Simulation summary

With HSE06, we obtain for the (100) surface of LaCo2AsN in Cmcm (3.7 Å film) (remark: doubtful) a work function of 3.34 eV.
Calculations on a N-for-O substitution (N_O) (site 1 of 3) in orthorhombic trivanadium heptaoxide (V3O7) in #59 (1 of 28 replaced) with r2SCAN+D3(BJ) yield a substitution energy of 3.75 eV.
Calculations on hexagonal PdSn in #194 with EV93 yield a density of states within about 0.2 eV of the Fermi level of 0.465 states/eV per atom and a mean Fermi velocity of 8.265 10⁵ m/s.
With r2SCAN, we obtain for the (001) surface of orthorhombic NaCdAs in #62 (thickness t = 8.0 Å) a mean distance to the nearest neighbour of 2.745 Å, a distance between the film's outermost nuclei of 6.908 Å and a shortest distance between two atoms of 2.607 Å.
Calculations on orthorhombic ZrTiCoGe in #26 with PBEsol yield a formation energy of -0.58 eV per atom.
With r2SCAN, we obtain for a neutral missing Ir atom (VIr) (site 2 of 3) in tetragonal Ca2Ir4ZnP3 in #115 (supercell size: 30 atoms) a mean outward shift of the defect site's first shell of neighbours of -0.020 Å and a largest shift of a host atom of 0.102 Å.
Calculations on a two-dimensional crystal of orthorhombic VSe5 in #63 (1L) with r2SCAN+D3(BJ) yield a formation energy of -0.33 eV per atom.
With mBEEF, we obtain for a neutral H interstitial (H_i) in hexagonal FrYPo2 in #194 (supercell size: 32 atoms) (remark: doubtful: the moment doesn't fit the electron count, so bands are partly filled on this k-mesh) a computed widest gap near the Fermi level of 1.008 eV and a computed gap between filled and empty levels of 0.000 eV.
With r2SCAN+D3(BJ)-ATM, we obtain for a P-for-Sn substitution (PSn) in 1T-tin(IV) selenide in #164 (1 of 9 replaced) (remark: doubtful) a net spin moment of the cell of 0.462 μB and a largest spin moment on one atom of 0.069 μB.
With LDA, we obtain for a neutral Sb vacancy in Al4As3Sb in Amm2 (48-atom cell, from the pure elements) (remark: doubtful: it includes the strain energy of another functional's geometry) a formation energy of 3.11 eV.
With BEEF-vdW, we obtain for tetragonal dinickel boride (Ni2B) in #140 a volume of 8.9 Å³ per atom. In experiments on Ni2B (I4/mcm), the volume is 8.82 Å³/atom (diffraction).
With HSE06, we obtain for the (100) surface of Ruddlesden-Popper Ba2ZrO4 in #139 (thickness t = 10.4 Å) an ionization potential of 4.53 eV.